Computed values

At the r2SCAN+D3(BJ) level, a neutral S vacancy (site 1 of 2) in Zr3S4Se2 [P-3m1] (36-atom cell) (remark: doubtful: the moment doesn't fit the electron count, so bands are partly filled on this k-mesh) shows a theoretical widest gap near the Fermi level of 0.255 eV and a theoretical gap between filled and empty levels of 0.000 eV. According to r2SCAN meta-GGA, orthorhombic IrCoRhAl4 [Amm2] has a density of states within about 0.4 eV of the Fermi level of 0.385 states/eV per atom, a shear modulus (Hill average) of 91.08 GPa, a Young's modulus (Hill average) of 233.6 GPa, an energy of mixing from IrRh2Al4 and IrCo2Al4 in the Cmmm structure of 5.356 meV/atom, a Poisson's ratio (Hill average) of 0.283 and a longitudinal speed of sound in a polycrystal of 6.219 km/s. At the DFT-LDA level, the neutral point defect Cu_i in monoclinic LaAuO3 [P21/m] (30-atom host supercell) (remark: doubtful) shows a theoretical widest gap near the Fermi level of 1.008 eV. According to WC, a neutral H interstitial in NaCaYF6 [P3] (27-atom cell) has a net spin moment of the cell of 1 μB and a largest spin moment on one atom of 0.450 μB. According to r2SCAN-L, the point defect Sb_Pt in monoclinic PtTeCl2 [P21/m] (1 out of 8) (remark: doubtful: it includes the strain energy of another functional's geometry) has a substitution energy of 0.91 eV. According to HISS, the monoclinic Ca2SiO4 (010) surface [C2/c] (11.0 Å thin film) has an electron affinity of 2.12 eV. At the DFT (PBEsol) level, a neutral Ge vacancy in MgPtPdGe [F-43m] (32-atom cell) shows a density of states within about 0.4 eV of the Fermi level of 0.465 states/eV per atom. According to PET-OMat-S (machine-learned potential), Sc5ZrP6 [C2/m] (remark: without LO-TO splitting) has a highest zone-center phonon frequency of 344 cm⁻¹. At the PET-OMat-S (machine-learned potential) level, tetragonal NbTaGe2Sb2 [P4mm] shows a volume of 19.5 Å³ per atom. At the r2SCAN-L level, the point defect As_P (6-fold site) in hexagonal Mo2P3 [P-6m2] (1 out of 21) shows a density of states within about 0.4 eV of the Fermi level of 0.221 states/eV per atom. According to mBEEF, rock salt TaC has a density of states within about 0.4 eV of the Fermi level of 0.299 states/eV per atom. According to WC, the point defect S_O in 2H-CuAlO2 [P63/mmc] (1 out of 16) (remark: doubtful: it includes the strain energy of another functional's geometry) has a substitution energy of 4.66 eV. According to r2SCAN meta-GGA, the tetragonal Ti2Ni2CuAl5 (100) surface [P4/mbm] (13.0 Å thin film) has a mean distance to the nearest neighbour of 2.448 Å, a distance between the film's outermost nuclei of 12.21 Å and a shortest distance between two atoms of 2.306 Å. According to r2SCAN0, triclinic Ba4Hg2AsP3 [P1] has a theoretical band gap of 1.66 eV. At the HSE06 hybrid DFT level, tetragonal GaAlSb2 [P-4m2] shows a theoretical widest gap near the Fermi level of 1.278 eV and a theoretical gap between filled and empty levels of 1.278 eV. At the HSEsol level, the point defect Sb_Cd in tetragonal AgCuCdSiS4 [I-4] (1 out of 4) shows a theoretical gap between filled and empty levels of 0.000 eV. According to HSE06 hybrid DFT, the neutral point defect Cu_Au (11-fold site) in orthorhombic Au4AgCu2 [Pbam] (28-atom host supercell) has a density of states within about 0.4 eV of the Fermi level of 0.254 states/eV per atom. According to r2SCAN meta-GGA, the point defect Ir_Pt (site 4 of 4) in tetragonal Ti2Pt9Zn [P4/mmm] (1 out of 18) has a density of states within about 0.4 eV of the Fermi level of 0.507 states/eV per atom. At the r2SCAN meta-GGA level, PdSe2 [Pa-3] shows a volume of 20.2 Å³ per atom. In the lab, PdSe2 (Pbca) shows a volume of 21.20 Å³/atom (diffraction). According to HSE06 hybrid DFT, hexagonal Ti4AuGaC2 [P-6m2] has a density of states within about 0.4 eV of the Fermi level of 0.425 states/eV per atom. According to r2SCAN meta-GGA, the point defect Li_Mg in tetragonal BaMg2Sb2 [I4/mmm] (1 out of 18) has a lattice constant a of 4.589 Å, a lattice constant c of 14.61 Å, a mean distance from the doped site to its 8 nearest neighbours of 3.033 Å and a change in volume per atom of -0.752 %. At the r2SCAN+rVV10 level, the point defect Bi_Sn in a sheet of SnTeS4 (1 out of 12) (remark: doubtful: it includes the strain energy of another functional's geometry) shows a substitution energy of 1.09 eV. At the DFT (PBEsol) level, the (110) surface of BaUTe4 [C2/m] (11.1 Å film) shows a mean distance to the nearest neighbour of 3.010 Å, a distance between the film's outermost nuclei of 10.00 Å and a shortest distance between two atoms of 2.858 Å. At the DFT (PBEsol) level, the neutral point defect V_Pd (site 1 of 4) in tetragonal Mn2Pd9Al [P4/mmm] (48-atom host supercell) shows a density of states within about 0.4 eV of the Fermi level of 0.833 states/eV per atom, a spin polarisation near the Fermi level of 7.65 %, a net spin moment of the cell of 34.08 μB and a largest spin moment on one atom of 3.885 μB.